First-principles data

Formula & Symmetry & System & lab value & Method & Remark & Result \\
\hline
CoGaSn & #216 & - & - & DFT (r2SCAN) & - & DOS within ~0.2 eV of EF 0.639 states/eV per atom; average vF 6.308 10⁵ m/s; Hill-averaged shear modulus GH 45.33 GPa; polycrystalline Young's modulus (Hill) 120.8 GPa; single-crystal elastic constant C11 181.8 GPa; single-crystal elastic constant C12 89.21 GPa \\
N5Nb4V & #187 & - & - & HISS & - & DOS within ~0.2 eV of EF 0.027 states/eV per atom \\
BSTa & #166 & - & - & DFT (LDA) & - & DOS within ~0.2 eV of EF 0.176 states/eV per atom \\
LaGa2Si2 & P-3m1 & - & - & AM05 & - & DOS within ~0.2 eV of EF 0.423 states/eV per atom \\
Al3AuSi2Y3 & #189 & - & - & r²SCAN+SOC & - & DOS within ~0.2 eV of EF 0.474 states/eV per atom \\
NbTaVW & #216 & - & - & AM05 & - & DOS within ~0.2 eV of EF 1.162 states/eV per atom; average vF 5.251 10⁵ m/s \\
NiPtSn2 & #164 & on the lattice of NiPtBi2 & - & r²SCAN-L & - & DOS within ~0.2 eV of EF 0.513 states/eV per atom; average vF 7.520 10⁵ m/s \\
Zr2C (dizirconium carbide) & #164 & - & - & DFT-PBEsol & - & DOS within ~0.2 eV of EF 0.694 states/eV per atom; average vF 2.873 10⁵ m/s \\
C2PV4Zn & #187 & - & - & r²SCAN+D3(BJ)-ATM & - & DOS within ~0.2 eV of EF 0.439 states/eV per atom \\
L12 Pd3Ti & #221 & +2% biaxial strain in the (001) plane, other dimensions held & - & WC & - & DOS within ~0.2 eV of EF 0.669 states/eV per atom; average vF 1.913 10⁵ m/s; E(ε) − E(0) 17.18 meV per atom; mean in-plane normal stress in the tension-positive convention 8.523 GPa \\
Co2ZnSn & Fm-3m & +0.8% biaxial strain in the (110) plane & - & DFT-PBEsol & - & DOS within ~0.2 eV of EF 0.678 states/eV per atom; average vF 2.942 10⁵ m/s; spin polarization P close to the Fermi level 32.12 %; maximum spin magnetic moment on a single atom 0.207 Bohr magnetons; E(ε) − E(0) 1.462 meV per atom; mean in-plane normal stress in the tension-positive convention 2.256 GPa \\
AuC2SV4 & #187 & - & - & DFT-PBEsol & - & DOS within ~0.2 eV of EF 0.681 states/eV per atom; Hill-averaged shear modulus GH 102.8 GPa; polycrystalline Young's modulus (Hill) 266.3 GPa; single-crystal elastic constant C11 355.9 GPa; single-crystal elastic constant C12 116.7 GPa; single-crystal elastic constant C13 166.1 GPa \\
Zr2Co & I4/mmm & on the lattice of Ti2Co & - & DFT-PBEsol & - & DOS within ~0.2 eV of EF 0.860 states/eV per atom; average vF 3.760 10⁵ m/s \\
Sc4Bi2AsTe & Cmmm & - & - & DFT (r2SCAN) & - & DOS within ~0.2 eV of EF 0.380 states/eV per atom \\
CuMoNbZr & #216 & - & - & DFT-PBEsol & - & DOS within ~0.2 eV of EF 0.867 states/eV per atom; average vF 3.806 10⁵ m/s; Hill-averaged shear modulus GH 48.94 GPa; polycrystalline Young's modulus (Hill) 134.2 GPa; single-crystal elastic constant C11 219.7 GPa; single-crystal elastic constant C12 151.1 GPa \\
LiRh2Ti & #123 & on the lattice of TiRh2Zn & - & r²SCAN+rVV10 & - & DOS within ~0.2 eV of EF 0.420 states/eV per atom; average vF 5.727 10⁵ m/s \\
IrO2 & P42/mnm & -1.2% biaxial strain in the (110) plane & - & LAK & - & DOS within ~0.2 eV of EF 0.471 states/eV per atom \\
InGa3P2Sb2 & Pm & -3% uniaxial strain along [100] & - & PBEsol+D3(BJ) & - & DOS within ~0.2 eV of EF 0.057 states/eV per atom \\
InLaSnY & #216 & on the lattice of CaLaInSn & - & hybrid DFT (HSE06) & - & DOS within ~0.2 eV of EF 0.632 states/eV per atom; average vF 5.276 10⁵ m/s \\
D03 Fe3Ge & - & +2.4% uniaxial strain along [111], other dimensions held & unstrained Fe3Ge (Pm-3m): ordered moment = 2.2 μB (for Fe, by magnetisation measurements) & DFT (r2SCAN) & - & DOS within ~0.2 eV of EF 0.840 states/eV per atom; average vF 3.329 10⁵ m/s; spin polarization P close to the Fermi level -55.13 %; maximum spin magnetic moment on a single atom 2.730 Bohr magnetons; E(ε) − E(0) 5.586 meV per atom; axial stress under uniaxial loading (tensile positive) 5.795 GPa \\
Ti3In & I4/mmm & +2% uniaxial strain along [001], other dimensions held & - & rSCAN & - & DOS within ~0.2 eV of EF 0.831 states/eV per atom; average vF 2.694 10⁵ m/s \\
Ti2SSeTe2 & P3m1 & - & - & LDA (VWN) & - & DOS within ~0.2 eV of EF 0.462 states/eV per atom \\
Au5Ru & #65 & - & - & DFT-PBEsol & - & DOS within ~0.2 eV of EF 0.916 states/eV per atom; spin polarization P close to the Fermi level -3.49 %; Hill-averaged shear modulus GH 32.35 GPa; polycrystalline Young's modulus (Hill) 91.49 GPa; maximum spin magnetic moment on a single atom 0.104 Bohr magnetons; Poisson's ratio (Hill) 0.414 \\
As2BaInS4 & #23 & - & - & HISS & - & DOS within ~0.2 eV of EF 0.178 states/eV per atom \\
LaZrNi2Ge2 & P-3m1 & - & - & HSEsol+SOC & - & DOS within ~0.2 eV of EF 0.346 states/eV per atom \\
Sr2Zn & #139 & - & - & DFT (r2SCAN) & doubtful & DOS within ~0.2 eV of EF 0.838 states/eV per atom; average vF 4.143 10⁵ m/s \\
CaIn4La & #44 & - & - & DFT (r2SCAN) & - & DOS within ~0.2 eV of EF 0.511 states/eV per atom \\
Mo5V3 & #123 & at 12 GPa & - & DFT (r2SCAN) & doubtful: the average over energy may be far from the value at the Fermi level itself, and can even change the other way & DOS within ~0.2 eV of EF 0.519 states/eV per atom \\
Au2CaLa & #225 & - & - & optB88-vdW & - & DOS within ~0.2 eV of EF 0.709 states/eV per atom; average vF 5.269 10⁵ m/s \\
AlMo2W & #225 & - & - & MS2 & - & DOS within ~0.2 eV of EF 0.857 states/eV per atom; average vF 4.314 10⁵ m/s \\
ordered Zr0.5Ti0.5Se2 & #10 & +1.5% biaxial strain in the (100) plane & - & optB88-vdW & doubtful: the average over energy may be far from the value at the Fermi level itself, and can even change the other way & DOS within ~0.2 eV of EF 0.218 states/eV per atom \\
MnCuAl2 & P4/mmm & - & - & LDA+SOC & - & DOS within ~0.2 eV of EF 0.515 states/eV per atom; maximum spin magnetic moment on a single atom 2.042 Bohr magnetons; maximum absolute local orbital moment 0.020 Bohr magnetons \\